AsSCl (P21/c); HSE06+D3; calculated minimum direct band gap: 3.10 eV; mass density: 3.30 g/cc
rhombohedral KIO3 (R3m); HSE; calculated minimum direct band gap: 3.63 eV [measured: KIO3 (P1): optical gap 4.02 eV (single crystal, 298 K, optical absorption edge)]
BaZr2SnO6 (R3m); HSE; calculated minimum direct band gap: 4.22 eV
TlIn3I4 (Pm); r²SCAN; calculated minimum direct band gap: 1.80 eV
BaBeSiO4 (Cm); HSE; calculated minimum direct band gap: 6.38 eV
PbMg(CO3)2 (R-3); r²SCAN; calculated minimum direct band gap: 4.99 eV
Ti2O3(C2O4) (C2/m); r2SCAN+rVV10; calculated minimum direct band gap: 2.56 eV
PdPtP4 (P2_1/c); HSE; calculated minimum direct band gap: 1.32 eV
NaHF2 (I4/mcm); HSE; calculated minimum direct band gap: 9.49 eV
Tl2In2SeS3 (P-3m1); HSE; calculated minimum direct band gap: 1.75 eV [measured: Tl2In2SeS3 (layered, TlInS2 structural analog, C2/c): smallest direct gap 2.42 eV (300 K, optical transmission and reflection)]
Na4SrP2 (R-3m); HSE; calculated minimum direct band gap: 1.57 eV
BaTiWO6 (P312); HSE; calculated minimum direct band gap: 4.80 eV; mass density: 5.80 g/cc
ScTeBr (Pmmn); HSE; calculated minimum direct band gap: 1.39 eV
KLuO2 (R-3m); r²SCAN; calculated minimum direct band gap: 4.31 eV
RbBiCr2O8 (C2/m); r2SCAN+rVV10; calculated minimum direct band gap: 2.20 eV
KNO2 (Cm); HSE; calculated minimum direct band gap: 4.57 eV
MgCrMoO4 (Imm2); HSE; calculated minimum direct band gap: 2.68 eV; mass density: 5.16 g/cc
BaSrYSbO6 (F-43m); HSE; calculated minimum direct band gap: 5.71 eV
Tl2Cu2ZrSe4 (C2/m); HSE; calculated minimum direct band gap: 0.77 eV
CuCrS2 (R3m); r²SCAN; calculated minimum direct band gap: 1.25 eV [measured: CuCrS2 (R3m): smallest direct gap 1.21 eV (nanostructure, UV-vis-NIR absorption)]
SeS2 (P-3m1); HSE; calculated minimum direct band gap: 1.21 eV
MgGa2Se4 (R-3m); HSE; calculated minimum direct band gap: 1.26 eV [measured: band gap 2.2 eV (290 K, optical absorption)]
CsSbO2 (C2/c); HSE; calculated minimum direct band gap: 3.44 eV
Cs2Cu2SnO4 (C2); r²SCAN; calculated minimum direct band gap: 2.11 eV